Calculated properties

Q: What does r2SCAN+rVV10 give for hexagonal Ca₆IrSb₂ (space group P-62m, hexagonal)?
A: The largest spin magnetic moment in an atom-centered sphere is 0.27 Bohr magnetons.

Task: estimate the r2SCAN+U+rVV10 result for trigonal KVSbI₆ (space group P312, trigonal).
Answer: K 3p PDOS per atom integrated over occupied states 6.0, occupied K 3p band center relative to the valence band maximum -13.61 eV, V 3d PDOS per atom integrated over occupied states 3.7, occupied V 3d band center relative to the valence band maximum -0.88 eV, Sb 5s PDOS per atom integrated over occupied states 2.0 and occupied Sb 5s band center relative to the valence band maximum -8.45 eV

Task: estimate the r2SCAN result for rhombohedral Sr₄RhO₆ (space group R-3c, rhombohedral).
Answer: total magnetic moment per atom 0.09 μ_B/atom

Q: What does r2SCAN give for orthorhombic Pt₂Cu₃Ga (space group Pmm2, orthorhombic)?
A: The ρλ along the worst axis is 14.3 ×10⁻¹⁶ Ω m².

Task: estimate the r2SCAN+rVV10 result for triclinic FeMo₂O₈(O₂) (space group P-1, triclinic).
Answer: bulk modulus K 30 GPa

Task: estimate the r2SCAN result for tetragonal Ba₅MgIn₄ (space group P4/mmm, tetragonal).
Answer: volume-normalised absorption cross-section of a small spherical particle in water over 400–700 nm 35 μm²/μm³ and volume-normalised absorption cross-section of a small spherical particle in water over 700–1350 nm 6.9 μm²/μm³

Q: What does r2SCAN+rVV10 give for tetragonal Rb₂RuBr₂Cl₄ (space group I4/mmm, tetragonal)?
A: The average volume per atom is 27.9 Å^3/atom.

Task: estimate the r2SCAN result for tetragonal Y₂FeCuC (space group P4/mmm, tetragonal).
Answer: bulk modulus K 99 GPa

Q: What does r2SCAN give for tetragonal Sc₅Ni₄Pd (space group P4/mmm, tetragonal) (remark: metallic, and in good metals electrons carry most of the heat)?
A: The K/G is 2.46, the longitudinal speed of sound is 5.56 km/s, the transverse wave speed c_T is 2.86 km/s, the average sound velocity is 3.20 km/s, the Debye temperature θ_D is 378 K and the minimum lattice thermal conductivity κ_min is 0.99 W/mK.

Task: estimate the r2SCAN result for rhombohedral La₂O₃ (space group R-3c, rhombohedral).
Answer: dE_g/dP 5.2 meV/GPa, calculated volume deformation potential of the band gap a_V -0.49 eV, calculated hydrostatic deformation potential of the lowest direct gap (dE/d ln V) -1.15 eV and bulk modulus of elasticity 95.9 GPa
Experimentally, La2O3 (P-3m1) has a bulk modulus of 102 GPa (powder, high-pressure X-ray diffraction).

Task: estimate the HSE06 result for triclinic C₂₀H₂₂Mo₂N₂O₈ (space group P-1, triclinic).
Answer: calculated minimum direct energy gap 1.24 eV and calculated E_gap with SO coupling 1.22 eV

Q: What does r2SCAN+rVV10 give for tetragonal La₅RhS₄ (space group I4/mmm, tetragonal)?
A: The mean Bader effective charge Q_B of La is 1.55 e, the mean Bader effective charge Q_B of Rh is -1.62 e and the mean Bader effective charge Q_B of S is -1.53 e.